DFT results

According to MACE-MPA-0 (machine-learned potential), HgMg3STe3 (space group Amm2) (remark: without LO-TO splitting) has a highest Γ-point phonon frequency of 300 cm⁻¹. At the optB88-vdW level, YHf2N3 (space group I4/mmm) (remark: without LO-TO splitting) shows a highest Γ-point phonon frequency of 509 cm⁻¹. At the PBEsol level, MgO (magnesium monoxide) (+4.5% shear strain between [001] and [110]) (remark: without LO-TO splitting) shows a highest Γ-point phonon frequency of 389 cm⁻¹. When unstrained MgO (rocksalt, Fm-3m) is measured, the highest zone-centre phonon is 396 cm⁻¹ (single crystal, 300 K, infrared spectroscopic ellipsometry). According to rVV10, TaSe2 (tantalum(IV) selenide) (space group R-3m) (remark: without LO-TO splitting) has a highest Γ-point phonon frequency of 251 cm⁻¹. According to r²SCAN, Ni2CuSn (space group I4/mmm) (+2% biaxial strain in the (001) plane, other dimensions held) (remark: without LO-TO splitting) has a highest Γ-point phonon frequency of 222 cm⁻¹. According to SevenNet-0 (machine-learned potential), MoCu2Al (space group P63/mmc) (remark: without LO-TO splitting) has a highest Γ-point phonon frequency of 299 cm⁻¹. At the LDA level, GeS2 (space group P21/c) (remark: without LO-TO splitting) shows a highest Γ-point phonon frequency of 424 cm⁻¹. According to BEEF-vdW, Mg2Ga2S5 (space group P-3m1) (remark: without LO-TO splitting) has a highest Γ-point phonon frequency of 445 cm⁻¹. At the r²SCAN+D3(BJ) level, ZrNbSe4 (space group P2/m) (remark: without LO-TO splitting) shows a highest Γ-point phonon frequency of 283 cm⁻¹. At the rVV10 level, BiBr3 (bismuth(III) bromide) (space group C2/m) (+0.5% biaxial strain in the (001) plane) (remark: without LO-TO splitting) shows a highest Γ-point phonon frequency of 157 cm⁻¹. At the r²SCAN level, BaCaAg2Te2F2 (space group P4mm) (remark: without LO-TO splitting) shows a highest Γ-point phonon frequency of 261 cm⁻¹. At the PBEsol level, TiV4W (space group F-43m) (+2% biaxial strain in the (001) plane) (remark: without LO-TO splitting) shows a highest Γ-point phonon frequency of 390 cm⁻¹.